Calculated properties

Q: What does hybrid DFT (HSE06) give for FrTl3Cl8 (P-3m1)?
A: The calculated least direct gap is 3.11 eV, the calculated band gap with spin-orbit coupling is 2.97 eV and the calculated least direct gap with spin-orbit coupling is 3.07 eV.

Q: What does r2SCAN+rVV10 give for Pb2US4Br (C2/m)?
A: The calculated least direct gap is 1.08 eV and the calculated band gap with spin-orbit coupling is 0.85 eV.

Task: estimate the hybrid DFT (HSE06) result for LiCaAs (Pnma).
Answer: calculated least direct gap 1.84 eV and calculated band gap with spin-orbit coupling 1.78 eV

Q: What does hybrid DFT (HSE06) give for KCaP3O9 (Pnma)?
A: The calculated least direct gap is 7.23 eV and the calculated band gap with spin-orbit coupling is 7.15 eV.

Q: What does hybrid DFT (HSE06) give for MnF6 (P-1)?
A: The calculated least direct gap is 2.15 eV.

Q: What does hybrid DFT (HSE06) give for Na3Cr2SbS6 (C2/m)?
A: The calculated least direct gap is 1.37 eV and the calculated band gap with spin-orbit coupling is 1.30 eV.

Task: estimate the hybrid DFT (HSE06) result for La2ZnCoO6 (R-3).
Answer: calculated least direct gap 2.59 eV

Task: estimate the hybrid DFT (HSE06) result for Ba2H2Se (P-3m1).
Answer: calculated least direct gap 3.29 eV and calculated band gap with spin-orbit coupling 2.88 eV

Q: What does hybrid DFT (HSE06) give for CsK2TeCl (Cmcm)?
A: The calculated least direct gap is 2.64 eV, the calculated band gap with spin-orbit coupling is 2.55 eV and the calculated least direct gap with spin-orbit coupling is 2.55 eV.

Q: What does hybrid DFT (HSE06) give for BiSbS3 (Pnma)?
A: The calculated least direct gap is 1.89 eV, the calculated band gap with spin-orbit coupling is 1.39 eV and the calculated least direct gap with spin-orbit coupling is 1.42 eV.

Q: What does hybrid DFT (HSE06) give for Na4ZnAs2 (R-3m)?
A: The calculated least direct gap is 1.38 eV and the calculated band gap with spin-orbit coupling is 1.13 eV.

Task: estimate the GW (G0W0 from r2SCAN) result for aluminium antimonide (F-43m).
Answer: calculated least direct gap 2.52 eV, quasiparticle weight at valence top 0.78, quasiparticle weight at conduction bottom 0.79, calculated band gap with spin-orbit coupling 1.78 eV and calculated least direct gap with spin-orbit coupling 2.32 eV
Measurements on it find a smallest direct gap of 2.2 eV (Gamma-point gap) and a band gap of 1.6 eV.

Task: estimate the hybrid DFT (HSE06) result for K3AsSe3 (P213).
Answer: calculated least direct gap 3.00 eV and calculated band gap with spin-orbit coupling 2.93 eV

Q: What does hybrid DFT (HSE06) give for Sr2YbS3 (P-3m1)?
A: The calculated least direct gap is 1.30 eV, the calculated band gap with spin-orbit coupling is 0.64 eV and the calculated least direct gap with spin-orbit coupling is 0.73 eV.

Q: What does hybrid DFT (HSE06) give for SrCaMgSbP (Cmc21)?
A: The calculated least direct gap is 1.64 eV, the calculated band gap with spin-orbit coupling is 1.40 eV and the calculated least direct gap with spin-orbit coupling is 1.52 eV.

Q: What does hybrid DFT (HSE06) give for FrLiMgTe2 (I-4m2)?
A: The calculated least direct gap is 3.16 eV, the calculated band gap with spin-orbit coupling is 2.85 eV and the calculated least direct gap with spin-orbit coupling is 2.85 eV.